Computed values

compound	symmetry	system	functional	remark	result	observed
Y3ScHf4Ag4	Cm	-	DFT-r2SCAN	-	density 8.918 g/cm³; mean distance to the nearest neighbour 2.988 Å; lattice constant a 6.705 Å; lattice constant b 10.14 Å; lattice constant c 8.154 Å; β of the conventional cell 101.9 °	-
tetragonal V₂ZnPd₅	I4/mmm, no. 139	-	WC	-	magnetic moment 0.54 μB per atom	-
HfRu2Sb2	I4/mmm	-	MS-PBEl	-	density of states within about 0.2 eV of the Fermi level 0.451 states/eV per atom	-
orthorhombic Ta₂NbSi₆	C222, no. 21	-	DFT-PBEsol	-	phonon-limited resistivity at 300 K 32.1 μΩ cm	-
cubic Zn₂PbO₄	Fd3̄m, no. 227	-	DFT-HSE06	-	computed smallest direct gap 1.098 eV	-
Cd2HgS2Te	Imm2	-	Stillinger-Weber (force field)	-	lowest optical phonon at the zone centre (negative if imaginary) 65.35 cm⁻¹	-
hexagonal SrPtAs	P6₃/mmc, no. 194	-	DFT-r2SCAN	-	phonon-limited resistivity at 300 K 50.6 μΩ cm	-
KNaC2N2	C2/c	-	DD-r2SCANH	-	computed band gap 9.38 eV	-
monoclinic VNi	P2₁/m, no. 11	uniaxial strain ε = +0.8% along [010]	r2SCAN+rVV10	-	volume 11.6 Å³ per atom	-
hexagonal ZrNbVN₃	P6₃22, no. 182	-	DFT-r2SCAN	-	magnetic moment 0.12 μB per atom	-
CaO2	Cmcm	-	DFT-PBEsol	-	lowest optical phonon at the zone centre (negative if imaginary) 27.68 cm⁻¹	-
rhombohedral Ga₅N₂P₂Sb	R3m, no. 160	-	PET-OMat-S (machine-learned potential)	-	shear modulus (Hill average) 35.52 GPa; Young's modulus (Hill average) 91.98 GPa; elastic constant C11 119.4 GPa; elastic constant C12 45.92 GPa; elastic constant C13 48.66 GPa; elastic constant C33 150.8 GPa	-
tetragonal Rb₂AuI	P4/mmm, no. 123	-	PET-OMat-S (machine-learned potential)	-	lowest optical phonon at the zone centre (negative if imaginary) 29.34 cm⁻¹	-
SrPb5Te6	C2/m	+3% biaxial strain in the (010) plane	DFT-HSE06	-	computed smallest direct gap 1.550 eV	-
tetragonal ordered Cd₀.₅Hg₀.₅Te	I4̄2d, no. 122	-	DFT-HSE06	-	volume 35.4 Å³ per atom	-
hexagonal Y₂In	P6₃/mmc, no. 194	-	PBEsol+SOC	-	density of states within about 0.2 eV of the Fermi level 1.392 states/eV per atom	-
orthorhombic Hf₂ZrAlC₄	Pmmm, no. 47	-	DFT-PBEsol	-	elastic Debye temperature 550.5 K	-
zinc metasilicate ilmenite	-	uniaxial strain ε = -2.25% along [11̄00]	GLLB-SC	-	computed smallest direct gap 6.623 eV	-
orthorhombic ordered Sn₀.₂₅Ge₀.₃₇₅Si₀.₃₇₅	Amm2, no. 38	-	DFT-HSE06	-	hole mass (harmonic mean over directions) 0.113 m_e	-
Hg5Se3Te2	R3m	-	Stillinger-Weber (force field)	without LO-TO splitting	highest zone-center phonon 209 cm⁻¹	-
orthorhombic dicalcium cuprate	Immm, no. 71	uniaxial strain ε = +1.5% along [001]	PET-MAD-S 1.6 (machine-learned potential)	-	lowest optical phonon at the zone centre (negative if imaginary) 163.0 cm⁻¹	-
Cs2MgCl4	I4/mmm	-	DFT-HSE06	-	computed band gap 6.19 eV	-
Cu2ZnSnSe4	I-42m	-	PET-OMAD-S (machine-learned potential)	-	volume 22.6 Å³ per atom	volume = 22.93 Å³/atom (diffraction)
L10 CoPt	P4/mmm	-	DFT-PBEsol	-	magnetic moment 1.11 μB per atom	net moment = 1.2 μB/atom